- AgCuAl₂Se₄ (I-42m), Zn substituting for Al (ZnAl), with 25% zinc: MS0 calculated widest DOS gap near the Fermi level EF 1.212 eV, calculated HOMO-LUMO gap 0.000 eV
- K₃Cu₂O₄ (Cmcm), neutral vacancy on the K sublattice (VK) (6-fold site), 36 atoms per supercell: DFT-r2SCAN calculated widest DOS gap near the Fermi level EF 0.573 eV, calculated HOMO-LUMO gap 0.210 eV
- MgCd₂Zn₃O₆ (Pm), neutral vacancy on the Cd sublattice (VCd) (site 2 of 2), 24 atoms per supercell: DD-RSH-CAM (remark: doubtful) calculated widest DOS gap near the Fermi level EF 2.048 eV, calculated HOMO-LUMO gap 2.048 eV
- K₂H₆CoP₂O₈ (C2/m), neutral vacancy on the H sublattice (VH) (next to 1 P), 38 atoms per supercell: DFT-PBEsol (remark: doubtful) calculated widest DOS gap near the Fermi level EF 0.997 eV
- MgCd5S4Te2 (P3m1): DFT-HSE06 calculated widest DOS gap near the Fermi level EF 0.785 eV, calculated HOMO-LUMO gap 0.785 eV
- NbOI₃ (C2), Br substituting for I (BrI) (site 3 of 3), with 5.56% bromine: DFT-HSE06 calculated widest DOS gap near the Fermi level EF 1.559 eV, calculated HOMO-LUMO gap 1.559 eV
- Rb₅CoTeO₂ (P4/mmm): DFT (LDA) calculated widest DOS gap near the Fermi level EF 0.420 eV, calculated HOMO-LUMO gap 0.322 eV
- AgCrTiS4 (P2), neutral Cr-on-Ti antisite (site 1 of 2), 28-atom cell: DFT-HSE06 (remark: doubtful: the moment doesn't fit the electron count, so bands are partly filled on this k-mesh) calculated widest DOS gap near the Fermi level EF 0.926 eV, calculated HOMO-LUMO gap 0.000 eV, net magnetic moment of the simulation cell (spin only) 14.75 μB, maximum local spin moment 3.028 μB
- GeO₂ (Pnma): DFT-HSE06 calculated widest DOS gap near the Fermi level EF 4.871 eV, calculated HOMO-LUMO gap 4.871 eV [experimental value: GeO2 (rutile, P42/mnm): band gap = 4.68 eV (10 K, optical absorption)]
- ordered Sc₀.₄Ga₀.₄Al₀.₂N (C2/m), neutral O in an interstitial position (Oᵢ), 30 atoms per supercell: HISS+SOC calculated widest DOS gap near the Fermi level EF 3.382 eV, calculated HOMO-LUMO gap 3.382 eV
- ZnO (F-43m), Ru substituting for Zn (RuZn), 1 of 16 replaced: r2SCAN+rVV10 (remark: doubtful: the moment doesn't fit the electron count, so bands are partly filled on this k-mesh) calculated widest DOS gap near the Fermi level EF 0.593 eV, calculated HOMO-LUMO gap 0.000 eV [experimental value: undoped ZnO (zinc blende, F-43m): band gap = 3.27 eV]
- chalcopyrite CuBSe₂ (I-42d), Ge substituting for Cu (GeCu), 1 of 10 replaced: DFT-HSE06 calculated widest DOS gap near the Fermi level EF 0.867 eV, calculated HOMO-LUMO gap 0.381 eV, net magnetic moment of the simulation cell (spin only) 1 μB, maximum local spin moment 0.250 μB
- ordered Sc₀.₅In₀.₅N (P3m1): evGW@r2SCAN calculated widest DOS gap near the Fermi level EF 2.117 eV, calculated HOMO-LUMO gap 2.117 eV
- Cd3HgZn3S7 (R3m): DFT-HSE06 calculated widest DOS gap near the Fermi level EF 1.669 eV, calculated HOMO-LUMO gap 1.669 eV
- Tl₃BO₃ (P6₃/m): DFT-r2SCAN calculated widest DOS gap near the Fermi level EF 1.645 eV, calculated HOMO-LUMO gap 1.645 eV
- BaZrO3 (I4/mcm), Mg substituting for Zr, 1 in 8: DFT (LDA) (remark: doubtful: the moment doesn't fit the electron count, so bands are partly filled on this k-mesh) calculated widest DOS gap near the Fermi level EF 3.325 eV, calculated HOMO-LUMO gap 0.000 eV [experimental value: undoped BaZrO3 (cubic perovskite, Pm-3m): band gap = 5.3 eV]